{"compound": "Cd2HgSeTe2", "space_group": "I-4m2", "method": "DFT-PBEsol", "unit-cell edge length a [Å]": 4.516, "unit-cell parameter c [Å]": 18.99, "ρ [g/cm^3]": 6.513, "mean NN distance [Å]": 2.737}
{"compound": "V₂W₃N₅", "space_group": "P-6m2", "system": "-1.2% [0001] uniaxial strain", "method": "DFT-PBE", "unit-cell edge length a [Å]": 2.839, "unit-cell parameter c [Å]": 13.85, "ρ [g/cm^3]": 12.43, "mean NN distance [Å]": 2.133, "shortest V–X distance (X in the first shell) [Å]": 2.088, "maximum first-shell bond length around vanadium [Å]": 2.107}
{"compound": "ordered Hf₀.₅Zr₀.₅AsBr", "system": "nanosheet", "method": "DFT-PBE", "unit-cell edge length a [Å]": 3.587, "unit cell dimension b [Å]": 6.606, "mean NN distance [Å]": 2.690, "distance between the outermost atomic planes [Å]": 3.558}
{"compound": "cotunnite-type barium chloride", "system": "under biaxial strain of +1.5% in the (100) plane", "method": "DFT-PBEsol", "unit-cell edge length a [Å]": 7.669, "unit cell dimension b [Å]": 4.757, "unit-cell parameter c [Å]": 9.500, "ρ [g/cm^3]": 3.991, "mean NN distance [Å]": 3.113, "shortest Ba–X distance (X in the first shell) [Å]": 3.078, "observed": "BaCl2 (Pnma): a = 7.878, b = 4.736, c = 9.436 Å (polycrystal, 295 K, X-ray diffraction, on the paper's own axes); unstrained BaCl2 (Pnma): density 3.9 g/cm³ (298 K)"}
{"compound": "6H-cadmium iodide", "space_group": "P-3m1", "method": "PBE+D3(BJ)", "unit-cell edge length a [Å]": 4.241, "unit-cell parameter c [Å]": 20.50, "ρ [g/cm^3]": 5.712, "mean NN distance [Å]": 2.998, "shortest Cd–X distance (X in the first shell) [Å]": 2.998, "maximum first-shell bond length around cadmium [Å]": 2.998, "observed": "a = 4.24, c = 20.52 Å (P-3m1 polytype with c = 20.52 A); CdI2 (α): density 5.67 g/cm³"}
{"compound": "TiMoSi₂", "space_group": "Pmm2", "system": "under biaxial strain of +1.5% in the (001) plane", "method": "DFT-r2SCAN", "unit-cell edge length a [Å]": 3.163, "unit cell dimension b [Å]": 4.063, "unit-cell parameter c [Å]": 4.578, "ρ [g/cm^3]": 5.645, "mean NN distance [Å]": 2.637, "shortest Mo–X distance (X in the first shell) [Å]": 2.633}
{"compound": "ordered Cd₀.₅Hg₀.₅Br₂", "space_group": "P-4m2", "system": "under biaxial strain of +1.5% in the (001) plane", "method": "PBE+D3(BJ)", "unit-cell edge length a [Å]": 4.237, "unit-cell parameter c [Å]": 11.12, "ρ [g/cm^3]": 5.266, "mean NN distance [Å]": 2.653, "shortest Cd–X distance (X in the first shell) [Å]": 2.637, "maximum first-shell bond length around cadmium [Å]": 2.637}
{"compound": "PbGe₇", "space_group": "P3m1", "method": "DFT-PBE", "unit-cell edge length a [Å]": 4.168, "unit-cell parameter c [Å]": 13.88, "ρ [g/cm^3]": 5.689, "mean NN distance [Å]": 2.535, "shortest Pb–X distance (X in the first shell) [Å]": 2.685, "maximum first-shell bond length around lead [Å]": 2.765}
{"compound": "BaMn3Sn4O12", "space_group": "Im-3", "method": "PBE+U", "unit-cell edge length a [Å]": 7.983}
{"compound": "CaMgAsI", "space_group": "Pmm2", "method": "DFT-PBEsol", "unit-cell edge length a [Å]": 4.498, "unit cell dimension b [Å]": 4.709, "unit-cell parameter c [Å]": 6.751, "ρ [g/cm^3]": 3.091, "mean NN distance [Å]": 2.719}
{"compound": "CoNi4Cu5", "space_group": "P-6m2", "system": "-2.25% biaxial strain in the (0001) plane", "method": "DFT-PBEsol", "remark": "doubtful", "unit-cell edge length a [Å]": 2.403, "unit-cell parameter c [Å]": 20.79, "ρ [g/cm^3]": 9.770, "mean NN distance [Å]": 2.403, "shortest Co–X distance (X in the first shell) [Å]": 2.403, "maximum first-shell bond length around cobalt [Å]": 2.502}
{"compound": "ordered Sn₀.₂₅Ge₀.₇₅S₀.₅Se₀.₅", "space_group": "Imm2", "system": "pressurized to 1 GPa", "method": "DFT-PBE", "unit-cell edge length a [Å]": 5.636, "unit cell dimension b [Å]": 5.676, "unit-cell parameter c [Å]": 11.40, "ρ [g/cm^3]": 5.087, "mean NN distance [Å]": 2.613, "shortest S–X distance (X in the first shell) [Å]": 2.452}
{"compound": "CuMnSb", "space_group": "I-4m2", "method": "DFT-PBEsol", "unit-cell edge length a [Å]": 4.240, "unit-cell parameter c [Å]": 5.938, "ρ [g/cm^3]": 7.472, "mean NN distance [Å]": 2.588, "shortest Cu–X distance (X in the first shell) [Å]": 2.588, "maximum first-shell bond length around copper [Å]": 2.588}
{"compound": "Bi2TiAlO6", "space_group": "I4/m", "system": "at 6 GPa", "method": "DFT (LDA)", "unit-cell edge length a [Å]": 5.276, "unit-cell parameter c [Å]": 7.761, "ρ [g/cm^3]": 9.051, "mean NN distance [Å]": 1.998, "shortest Ti–X distance (X in the first shell) [Å]": 1.941, "maximum first-shell bond length around titanium [Å]": 1.976}
{"compound": "YScAlN₃", "space_group": "P2/c", "method": "DFT-PBEsol", "unit-cell edge length a [Å]": 7.753, "unit cell dimension b [Å]": 6.338, "unit-cell parameter c [Å]": 5.529, "ρ [g/cm^3]": 4.960, "mean NN distance [Å]": 2.170, "β (conventional cell) [deg]": 90.45}
{"compound": "Ba₂ScTaO₆", "space_group": "Pmm2", "method": "DFT-r2SCAN", "unit-cell edge length a [Å]": 4.104, "unit cell dimension b [Å]": 8.323, "unit-cell parameter c [Å]": 4.130, "ρ [g/cm^3]": 7.023, "mean NN distance [Å]": 2.160, "shortest Ba–X distance (X in the first shell) [Å]": 2.796}